Formula  Symmetry  Case  Theory  Remark  Heat of formation [eV/atom]  measured
Mg2CdZnTe4  P3m1  -  DFT-PBEsol  -  -0.59  -
monoclinic Ba2LaNbO6  #12  -  DFT-PBE  -  -3.04  -
hexagonal ordered Ta0.2Nb0.8C  #187  -  optB88-vdW  doubtful: it includes the strain energy of another functional's geometry  -0.29  -
rhombohedral ordered Cs0.5K0.5H  #166  -  PET-OMat-S (machine-learned potential)  -  -0.18  -
Sc2SbAsSe3Te3  -  2D form  PET-MAD-S 1.6 (machine-learned potential)  -  -0.81  -
tetragonal BaSrHfSnO6  #131  -  DFT-PBEsol  -  -2.86  -
rhombohedral AuRuC2O6  #148  -  WC  doubtful: it includes the strain energy of another functional's geometry  -0.81  -
orthorhombic HfSiO4  #65  -  DFT-r2SCAN  doubtful: it includes the strain energy of another functional's geometry  -3.09  HfSiO4 (I41/amd): formation enthalpy -2050 kJ/mol (powder, 298 K, drop solution calorimetry)
trigonal SrCd2As2  #164  -  MACE-MPA-0 (machine-learned potential)  -  -0.64  -
tetragonal KNb4O5F  #123  -  DFT-r2SCAN  -  -2.59  -
Co15Ni8B6  Fm-3m  -  DFT-PBE  -  -0.16  -
cubic Ba2ZnSeO6  #225  -  DFT-PBE  -  -1.70  -